Formula, Symmetry, Case, Theory, Remark, Result, experimental value
Cr4 Cu1 S8 V1, #216, -3% (001) biaxial strain, DFT-PBE, not the ground state, net magnetic moment 0.71 μB per atom, -
Li2 O6 W1 Zr1, #146, -, HSEsol, -, calculated smallest direct gap 4.496 eV, -
MgCrO2, R-3m, -, PET-OMat-S (machine-learned potential), not the ground state, volume 10.3 Å³ per atom, -
BPO4, I222, +1.5% uniaxial strain along [100], PBE+D3(BJ), -, volume 11.9 Å³ per atom, unstrained BPO4 (P3121): volume 9.48 Å³/atom (diffraction)